W2NiCoSb4 [No. 164] by SevenNet-l3i5 (machine-learned potential) (remark: doubtful: it relaxed to a cell whose proportions differ from the given one's by over 8%) => shear modulus (Hill average) 18.06 GPa, Young's modulus (Hill average) 51.20 GPa, elastic constant C11 105.6 GPa, elastic constant C12 99.89 GPa, elastic constant C13 118.0 GPa, elastic constant C33 152.9 GPa
RbCd4P2Sb [R-3m], on the lattice of RbCd4P2As by HSE06 hybrid DFT => computed smallest direct gap 0.484 eV
Al2Ga2TeSe2S [Pm] by HISS+SOC (remark: doubtful: it includes the strain energy of another functional's geometry) => energy of mixing from Ga4TeSe2S and Al4TeSe2S in the Pm structure -25.63 meV/atom
SnGe [P-6m2], -2% uniaxial strain along [0001] by HSE06 hybrid DFT => computed band gap 0.00 eV
TiV2WN4 [P3m1], on the lattice of TiTa2WN4 by PBEsol+DMFT => largest lasting moment of a d shell in the paramagnet 0.162 μB, largest instantaneous moment of a d shell 1.740 μB, mass enhancement of the quasiparticles 1.239
AcZn2PAs2N2 [Fmm2] by PET-OMat-S (machine-learned potential) => volume 17.8 Å³/atom
GaCd2LiS4 [No. 121], +3% equibiaxial strain in (001) by r2SCAN meta-GGA => lowest optical phonon at the zone centre (negative if imaginary) 66.50 cm⁻¹
InSrN [No. 129] by DFT (PBEsol) (remark: without LO-TO splitting) => top optical phonon 601 cm-1
V2MgS6 [No. 12] by DFT (PBEsol) => volume 22.2 Å³/atom
ZrCuPdAl [F-43m] by DFT (PBEsol) => density of states within about 0.2 eV of the Fermi level 0.403 states/eV per atom, mean Fermi velocity 4.414 10⁵ m/s, shear modulus (Hill average) 36.02 GPa, Young's modulus (Hill average) 100.2 GPa, elastic constant C11 182.8 GPa, elastic constant C12 139.1 GPa
La2Ti2SiO9 [C2/m] by r2SCAN meta-GGA => energy of formation -3.53 eV/atom
Ag2Au3Ni3 [No. 42] by AM05 (remark: doubtful) => density of states within about 0.4 eV of the Fermi level 1.200 states/eV per atom, spin polarisation near the Fermi level -33.68 %, largest spin moment on one atom 0.330 μB
Bi2SnZn [No. 122], uniaxially strained by +0.75% along [001] by r2SCAN meta-GGA => volume 34.8 Å³/atom
TiNbHf2N2 [No. 38] by OFR2 => energy of formation -1.34 eV/atom
LaAu2Zn3 [P6/mmm] by PBEsol+SOC => density of states within about 0.2 eV of the Fermi level 0.565 states/eV per atom
ZnCd6S7 [No. 160] by r2SCAN meta-GGA => hole mass (harmonic mean over directions) 0.392 m_e
AlScO3 [No. 161] by SG4 => hole mass (harmonic mean over directions) 1.087 m_e
PdMg5 [P-62m] by DFT (PBEsol) => energy of formation -0.22 eV/atom
Ga3AgAs2Se2 [No. 115] by r2SCAN meta-GGA => density 5.439 g/cm³, mean distance to the nearest neighbour 2.471 Å, lattice constant a 3.993 Å, lattice constant c 11.97 Å, mean distance from the Ga site to its 4 nearest neighbours 2.448 Å
BiAuOTe [No. 67], under an applied pressure of 1.5 GPa by r2SCAN meta-GGA (remark: without LO-TO splitting) => top optical phonon 375 cm-1
Cu4ScY3Si4 [No. 12] by DFT (PBEsol) => volume 17.4 Å³/atom
Nb2LuK3O8 [No. 164] by r²SCAN+D3(BJ)-ATM => volume 16.9 Å³/atom
LaRu2Si2N [I4/mmm], +1.5% uniaxial strain along [110] by PBEsol+DMFT => largest lasting moment of a d shell in the paramagnet 0.000 μB, largest instantaneous moment of a d shell 1.418 μB, mass enhancement of the quasiparticles 1.092
Ga3In3S3TeSe2 [No. 157] by rVV10 (remark: doubtful: the gap is so narrow that the bands may be inverted) => mean electron mass 0.34 m_e
Li4OI2 [No. 139] by DFT (PBEsol) => mean electron mass 0.66 m_e
YScAu2Ga2 [P-3m1], on the lattice of YScCu2Ga2 by HSE03 => density of states within about 0.2 eV of the Fermi level 0.286 states/eV per atom
VMgO2 [No. 12], uniaxially strained by +2% along [100] by r2SCAN meta-GGA => volume 9.7 Å³/atom
Rb2Pt [Fm-3m] by r2SCAN meta-GGA (remark: without LO-TO splitting) => top optical phonon 76 cm-1
Ta3AlC2 [P63/mmc] by PET-OMAD-S (machine-learned potential) => volume 13.1 Å³/atom; vs experimental value: volume = 13.32 Å³/atom (293 K, diffraction)
Sc2SbSe [R3m], on the lattice of Sc2SbTe by rSCAN => density of states within about 0.2 eV of the Fermi level 0.752 states/eV per atom, mean Fermi velocity 2.532 10⁵ m/s
ordered Sc0.5Ga0.25Al0.25N [No. 123] by HSE12 => computed smallest direct gap 2.307 eV
SnCuHf [No. 216] by r2SCAN meta-GGA => phonon-limited resistivity at 300 K 24.4 μΩ cm